Simulation summary

r2SCAN run on As2BaCaSr (space group Cmc21, #36) finished: effective mass of electrons = 0.41 mₑ
PBEsol run on AuIn2 (space group Fm-3m, #225), +0.5% (110) biaxial strain finished: atomic volume = 23 A^3/atom; vs lab value: unstrained AuIn2 (Fm-3m): volume = 22.91 Å³/atom (diffraction)
r2SCAN run on CaZrPt2 (space group P4/mmm) finished: E_f = -1.1 eV per atom
BEEF-vdW run on AlNi6Ta (space group P4/mmm, #123) finished: density of states N(E) averaged over approximately E_F ± 0.2 eV = 0.188 states/eV per atom
HSE06 run on N2Nb3P2Ta (space group Cm, #8) finished: calculated band gap E_g = 0.0 eV
WC run on Mg3GeO (space group Pm-3m) finished: calculated band gap E_g = 0.0 eV
PBEsol+SOC run on CdZr3 (space group Pm-3m, #221) finished: atomic volume = 21 A^3/atom
WC run on Zn3CdIn2P2N8 (space group P1) finished: directionally averaged hole effective mass (harmonic mean) = 0.964 mₑ
r2SCAN run on Pt2Mo-type MoNi2 (space group Immm), -1.5% biaxial strain in the (001) plane finished: unit-cell parameter a = 2.557 Å, unit-cell parameter b = 3.580 Å, lattice constant c = 7.732 Å, mass per unit volume = 10.01 g/cm3, average nearest-neighbour interatomic distance = 2.531 Å, d_min(Mo–first shell) = 2.550 Å
HSE12 run on InLaSi2 (space group P-3m1, #164) finished: density of states N(E) averaged over approximately E_F ± 0.4 eV = 0.222 states/eV per atom
LDA run on GaAl2B2N5 (space group R3m) (remark: doubtful: it includes the strain energy of another functional's geometry) finished: E_f = -1.2 eV per atom
r2SCAN run on Ir4Sb4Se3Te (space group R3, #146) finished: atomic volume = 21 A^3/atom
PBEsol run on Pb2Te5 (space group C2/m, #12) finished: density of states N(E) averaged over approximately E_F ± 0.2 eV = 0.130 states/eV per atom
PBEsol run on Ag2Al5 (space group C2/m, #12) finished: density of states N(E) averaged over approximately E_F ± 0.2 eV = 0.323 states/eV per atom, G_H = 29.24 GPa, Young's modulus (Voigt–Reuss–Hill average) = 79.43 GPa, Poisson's ratio ν_H in the Hill approximation = 0.358, longitudinal sound velocity v_l (polycrystalline) = 5.112 km/s, polycrystalline shear wave velocity = 2.404 km/s
MS1 run on YbPdCu4 (space group F-43m) (remark: 4f levels left out) finished: calculated band gap E_g = 0.0 eV; vs lab value: band gap = 0 eV (a metal, no gap)
HSE06 run on stannite-type CdCu2SiTe4, +2% (110) biaxial strain finished: atomic volume = 29 A^3/atom
PBEsol run on Ca2O8Si3 (space group C2/m, #12), at the lattice parameters of Ca2Ge3O8 finished: lowest ω_opt(Γ) (< 0 if imaginary) = -165.4 cm-1, one-third of the trace of the high-frequency dielectric tensor = 3.368, directionally averaged long-wavelength refractive index = 1.835
PBEsol run on C2In3 (space group R-3m, #166) finished: density of states N(E) averaged over approximately E_F ± 0.2 eV = 0.462 states/eV per atom
r²SCAN+D3(BJ) run on NbZr (space group Imma, #74) finished: density of states N(E) averaged over approximately E_F ± 0.4 eV = 1.556 states/eV per atom
vdW-DF-C09 run on ZnSnAs2 (zinc tin arsenide) (space group R3m, #160) finished: density of states N(E) averaged over approximately E_F ± 0.2 eV = 0.061 states/eV per atom, energy per atom referenced to the I-42d structure = 31.26 meV atom⁻¹
PET-OMat-S+D3(BJ) (machine-learned potential) run on Al3As2Sb (space group I-4m2), +1.5% biaxial strain in the (110) plane finished: isotropic average of the lattice thermal conductivity tensor at 300 K = 34.26 W/(m·K), κ_ph(300 K) perpendicular to the c axis = 39.07 W/(m·K), Tr(κ_L)/3 at 300 K with zero isotopic mass variance = 34.67 W/(m·K)
HSEsol run on Ir3NiSi2 (space group P-4m2) finished: atomic volume = 14 A^3/atom
r2SCAN run on orthorhombic cesium lead bromide (space group Pnma, #62), under uniaxial strain of -1.6% in the [010] direction finished: maximum first-shell bond length around cesium = 3.956 Å, mean transverse strain ε_trans = 0.600 %
r2SCAN run on Au6GaHf3Zn2 (space group Immm, #71) finished: atomic volume = 18 A^3/atom